{"formula": "CoGaHNd", "sg": "P4/nmm", "xc": "DFT-r2SCAN", "calculated density [g/cm³]": 7.18, "formation energy with respect to competing phases [meV per atom]": 97, "DOS(E_F) [per eV per atom]": 0.35}
{"formula": "CaFePH", "sg": "P4/nmm", "case": "(103) surface", "xc": "DFT-r2SCAN", "γ_surf [J/m²]": 1.1}
{"formula": "Fe2CoGa", "sg": "F-43m", "xc": "DFT-r2SCAN", "surface energy γ of the lowest-energy face in its most stable termination [J/m²]": 1.40}
{"formula": "Ga11Ti4Zn", "sg": "P4mm", "xc": "DFT-r2SCAN", "remark": "−2.11 eV on another face", "ΔE_S* (r2SCAN) [eV]": -1.80}
{"formula": "NiIrO4", "sg": "P2/c", "xc": "DFT-r2SCAN", "modulus of elasticity in shear [GPa]": 97, "Young's modulus [GPa]": 244}
{"formula": "C5Nb4Ta", "sg": "R-3m", "xc": "DFT-r2SCAN", "mean specific surface energy of the Wulff polyhedron [J/m²]": 2.38, "fraction of the Wulff shape covered by the predominant {hkl} family [%]": 29, "flatness of the minimum-surface-energy crystal shape": 1, "elongation of the Wulff shape": 1.26, "particle sphericity from the Wulff construction": 0.92, "formation energy of a 5-nanometer particle [eV per atom]": -0.429}
{"formula": "L12 GeNi3", "xc": "DFT-r2SCAN", "modulus of elasticity in shear [GPa]": 99, "Young's modulus [GPa]": 258}
{"formula": "Cu8Ge (301)", "sg": "I4/mmm", "xc": "DFT-r2SCAN", "electron work function [eV]": 4.9}
{"formula": "KO6SbTe", "sg": "P-31c", "xc": "DFT-HSE06", "formation energy from the elements [eV per atom]": -1.4}
{"formula": "ZnTiN2", "sg": "P3m1", "case": "(11-22) surface", "xc": "DFT-r2SCAN", "γ_surf [J/m²]": 1.7}
{"formula": "beta-V2N", "sg": "P-31m", "case": "(10-11) surface", "xc": "DFT-r2SCAN", "γ_surf [J/m²]": 3.0}
{"formula": "Sc2S3 (discandium trisulfide)", "sg": "Fddd", "xc": "derived from HSE06, and from the study of doping limits (r2SCAN, against HSE06's band edges)", "separation of the n-type and p-type Fermi-level pinning energies [eV]": 2.05}
{"formula": "Tl3BO3 (thallium(I) orthoborate)", "sg": "P63/m", "xc": "r2SCAN+rVV10", "formation energy from the elements [eV per atom]": -1.5}
{"formula": "BeCd4Te5", "sg": "I-4", "xc": "DFT-r2SCAN", "calculated density [g/cm³]": 5.66, "formation energy with respect to competing phases [meV per atom]": 14, "crystal binding energy relative to isolated atoms [eV per atom]": 2.48}
{"formula": "Mn5Ge3", "sg": "P63/mcm", "xc": "r2SCAN+rVV10", "modulus of elasticity in shear [GPa]": 64, "Young's modulus [GPa]": 163}
{"formula": "B2CaHfO6", "sg": "R-3", "xc": "a hybrid's calculation of manganese's light (HSE06 ΔSCF on r2SCAN+U's structure, scaled to measurement)", "Mn²⁺ photoluminescence (PL) energy [eV]": 2.348}
{"formula": "Hg3Mo2O9", "sg": "P21/m", "xc": "DFT-HSE06", "calculated band gap [eV]": 3.7}
{"formula": "MgZn2-type BaMg2", "xc": "r2SCAN+rVV10", "net magnetization [μB per atom]": 0.0}
{"formula": "Hf3N4Sc2", "sg": "C2/m", "xc": "DFT-r2SCAN", "surface energy γ of the lowest-energy face in its most stable termination [J/m²]": 1.57, "Φ (lowest-energy face, lowest-energy termination) [eV]": 2.62}
{"formula": "K3MoCl6", "sg": "P21/c", "case": "(11-1) surface", "xc": "the study of adsorption in HSE06 (starting from r2SCAN's structures)", "HSE06 adsorption energy of CO [eV]": -0.10}
{"formula": "Nb6Ni6Zn", "sg": "R-3m", "case": "(10-14) surface", "xc": "DFT-r2SCAN", "electron work function [eV]": 4.0}
{"formula": "Al12Mg16Y", "sg": "I-43m", "xc": "DFT-r2SCAN", "calculated density [g/cm³]": 2.33, "formation energy with respect to competing phases [meV per atom]": 6, "crystal binding energy relative to isolated atoms [eV per atom]": 2.65, "DOS(E_F) [per eV per atom]": 0.39}
{"formula": "Hf3O8Zr (11-2)", "sg": "P-1", "xc": "HSE06, as a correction to r2SCAN", "EA (HSE06) [eV]": 2.33, "HSE06 ionization potential [eV]": 7.90}
{"formula": "Cu4Sn", "sg": "I4/m", "xc": "DFT-r2SCAN", "bulk modulus B_0 [GPa]": 133}
{"formula": "GeNbTh (001)", "sg": "I4/mmm", "xc": "DFT-r2SCAN", "electron work function [eV]": 2.5}
{"formula": "HfPtZn (130)", "sg": "Cmcm", "xc": "DFT-r2SCAN", "γ_surf [J/m²]": 1.7}
{"formula": "cubic NaO3W", "xc": "DFT-r2SCAN", "bulk modulus B_0 [GPa]": 231}
{"formula": "Mg2OsY2", "sg": "I4/mmm", "xc": "r2SCAN+rVV10", "surface energy γ of the lowest-energy face in its most stable termination [J/m²]": 0.84, "Φ (lowest-energy face, lowest-energy termination) [eV]": 3.28}
{"formula": "Ba3La4O9", "sg": "R3", "xc": "an optimally tuned hybrid (PBE-based, with a spin-orbit correction)", "calculated energy difference ΔE_g between the smallest direct and fundamental band gaps using the optimally tuned (OT) hybrid [eV]": 0.00}
{"formula": "BiS6Sc3", "sg": "C2/c", "xc": "r2SCAN+D4", "net magnetization [μB per atom]": 0.0}
{"formula": "BiCa2K3O6", "sg": "C2/m", "xc": "DFT-r2SCAN", "modulus of elasticity in shear [GPa]": 45, "Young's modulus [GPa]": 112}
{"formula": "V2Ru", "sg": "I4/mmm", "case": "(105) surface", "xc": "DFT-r2SCAN", "electron work function [eV]": 4.1}